NdScO3 (Pnma): theory against experiment

Static dielectric constant
- measured: 27 (polycrystal, 298 K)
- measured: 24.6 (capacitance at room temperature)
- calculated, HSE06+D3: 21.3
- calculated, PBE0: 23.1
- calculated, PBE+D3: 25.5
- calculated, LDA: 23.5
- calculated, r2SCAN0: 21.4
- calculated, r2SCAN: 23.9
- calculated, RPBE: 30.4
- calculated, B3LYP: 24.7
- calculated, HSE06: 23.3
- calculated, PBEsol: 24.9
- calculated, revPBE+D3: 25.5
- calculated, PBE: 27.5
- calculated, r2SCAN+rVV10: 23
- calculated, r2SCAN+D4: 23.4

Highest zone-center phonon (calculated without LO-TO splitting)
- measured: 667 cm⁻¹ (295 K, polarized Raman)
- calculated, PBE0: 675 cm⁻¹
- calculated, r2SCAN: 669 cm⁻¹

Volume
- measured: 12.91 Å³/atom (diffraction)
- calculated, r2SCAN: 12.97 Å³/atom
- calculated, r2SCAN0: 12.81 Å³/atom
- calculated, HSEsol: 12.61 Å³/atom
- calculated, PET-OMat-S (machine-learned potential): 13.23 Å³/atom
- calculated, HSE06: 12.91 Å³/atom
- calculated, r2SCAN+rVV10: 12.86 Å³/atom
- calculated, PBE0: 12.91 Å³/atom
- calculated, revTPSS: 12.98 Å³/atom
- calculated, PBEsol: 12.74 Å³/atom
- calculated, SCAN: 12.88 Å³/atom
- calculated, rVV10: 13.32 Å³/atom
- calculated, LDA: 12.41 Å³/atom
- calculated, PBE: 13.19 Å³/atom
- calculated, r2SCAN+D3: 12.86 Å³/atom

Density
- measured: 6.122 g/cm³ (perovskite, from unit-cell volume)
- calculated, r2SCAN+rVV10: 6.12 g/cm³
- calculated, r2SCAN+U: 6.07 g/cm³
- calculated, PBE0: 6.1 g/cm³
- calculated, r2SCAN: 6.07 g/cm³
- calculated, PBEsol: 6.25 g/cm³